Experiment gives unstrained NaNO2 (Imm2) an optical gap of 3.14 eV (293 K). Calculations on NaNO2 [Imm2, orthorhombic] (uniaxial [010] strain of -0.8%) with GW (G0W0@PBE) yield a computed smallest valence-to-conduction band gap at the same k-point of 6.807 eV.
Calculations on Y3In4AlN8 [C222, orthorhombic] with DFT (PBE) yield a computed band gap of 0.9 eV.
Calculations on rutile GeO2 [P42/mnm] (-1.5% uniaxial strain along [001]) with DFT-LDA yield an E_strained − E_unstrained of 2.933 meV/atom and an axial stress under uniaxial loading (tensile positive) of -6.979 GPa.
With DFT (PBE), we obtain for CuAu-I AlGaAs2 ((110) biaxial strain, ε = +3%) a computed smallest valence-to-conduction band gap at the same k-point of 0.460 eV.
With PET-OMAD-S (machine-learned potential), we obtain for Hg3S2Te [P3m1, trigonal] (at the lattice parameters of Cd3S2Te) (remark: without LO-TO splitting) a top zone-centre optical mode of 280 cm⁻¹.
With DFT (PBE), we obtain for BaSrHf2O6 [Fm-3m] an average volume per atom of 15 Å3/atom.
With DFT (PBEsol), we obtain for MnFe2Pd3Ni6 [Pm] (+0.75% uniaxial strain along [001]) a computed band gap of 0.0 eV.
With DFT (PBEsol), we obtain for CsNaOs4O12 [I-4m2, tetragonal] a near-Fermi-level density of states (DOS, window half-width ≈ 0.4 eV) of 0.536 states/eV per atom.
Calculations on RuPt [P-6m2, hexagonal] ((11-20) biaxial strain, ε = -3%) with optB88-vdW yield an average volume per atom of 15 Å3/atom.
With DFT (PBE), we obtain for Li4CoF7 [F-43m, cubic] ((001) biaxial strain, ε = +1.5%) (remark: doubtful: the cells may differ in a second way, such as a distortion that only some of them made, so their differences needn't come from the stated change) an E_strained − E_unstrained of -4.937 meV/atom and a direction-averaged in-plane stress σip (positive for tension) of 0.378 GPa.
With SevenNet-l3i5 (machine-learned potential), we obtain for RuCo5 [P-3m1, trigonal] ((0001) biaxial strain, ε = -3.6%) an E_strained − E_unstrained of 41.31 meV/atom and a direction-averaged in-plane stress σip (positive for tension) of -15.49 GPa.
Measurements on WC (P-6m2) at ambient pressure find a volume of 10.38 Å³/atom (diffraction). With r2SCAN meta-GGA, we obtain for WC [P63/mmc] (at 10 GPa) an average volume per atom of 10 Å3/atom.
Calculations on LaCrO3 [Pnma, orthorhombic] (collinear AFM, moments changing sign from one (010) plane to the next) with PBEsol+U yield a magnetic moment of 0.0 μB/atom.
With r2SCAN+D4, we obtain for GaAlO3 [Pnma, orthorhombic] (remark: doubtful: it includes the strain energy of another functional's geometry) an energy per atom referenced to the R3 structure of 85.91 meV/atom.
Calculations on Ca4ZnO5 [R-3m, rhombohedral] with DFT (PBEsol) yield an average volume per atom of 13 Å3/atom.
Calculations on Sr2ZrSnO6 [I4/m, tetragonal] with rev-vdW-DF2 (remark: doubtful: it includes the strain energy of another functional's geometry) yield a formation energy per atom of -3.0 eV/atom.